Simulation summary

Within PBEsol, tetragonal SrAgLiGe2 (I-4m2, tetragonal) (remark: without LO-TO splitting) is found to have a highest-frequency Γ mode without LO–TO splitting of 352 cm⁻¹.

Within HSE12, RuSbAs (Pmn21) is found to have a calculated smallest direct gap of 1.479 eV.

triclinic ordered Ag2SnSTe0.5Se1.5 (P1, triclinic) was studied in r2SCAN (remark: doubtful: the gap is so narrow that the bands may be inverted), where its electron band mass equals 0.06 m₀.

RuAl2 (Fddd) (+1% biaxial strain in the (100) plane, other dimensions held) was studied in r2SCAN+SOC, where its strain energy E_s equals 3.839 meV/atom and its direction-averaged in-plane stress σ_ip (positive for tension) equals 4.366 GPa.

Within PBEsol on HSE06 bands+SOC, GaAlN2 (I-42d) is found to have a directionally averaged electron mobility at room temperature of 1002 cm²/Vs, a μ_n (⊥ c, T = 300 K) of 1021 cm²/Vs, an electron mobility along the c axis at room temperature of 963.6 cm²/Vs, a mean electron mobility in the plane of strain at room temperature of 992.5 cm²/Vs and a mobility of electrons along the normal to the strained plane at room temperature of 1021 cm²/Vs. When Al0.5Ga0.5N (alloy, P63mc) is measured, the electron mobility is 33.6 cm²/(V s) (film, doped, 1.4e+18 carriers per cm³, 295 K, Hall mobility, van der Pauw Hall effect) and the electron mobility is 74 cm²/(V s) (film, 4.4e+18 carriers per cm³, n-type, Si-In co-doped).

Within LAK, orthorhombic HfV2C (Cmmm, orthorhombic) (constrained to the HfTi2C lattice) is found to have a degree of spin polarisation around E_F of 24.96 % and a highest spin magnetic moment among all atomic sites of 0.423 μ_B.

ScS2 (C2/m) was studied in PBEsol, where its calculated smallest direct gap equals 1.574 eV.

hexagonal LaIrAl (P-62m, hexagonal) was studied in vdW-DF-cx (remark: doubtful: it includes the strain energy of another functional's geometry), where its E_form equals -0.8 eV/atom.

BaO (P42/mnm) was studied in r2SCAN, where its lowest ω_opt(Γ) (< 0 if imaginary) equals 28.51 cm⁻¹.

Zn2SnPbSb4 (I-4) (at 6 GPa) was studied in PET-OMat-S (machine-learned potential) (remark: without LO-TO splitting), where its highest-frequency Γ mode without LO–TO splitting equals 233 cm⁻¹.

Within r2SCAN, orthorhombic Cs2PdO2 (Cmc21, orthorhombic) is found to have a mean atomic volume of 21 Å^3/atom.

Within LDA, KSnFI2 (P21/m) is found to have a hole conductivity effective mass (directional harmonic mean) of 0.828 m₀.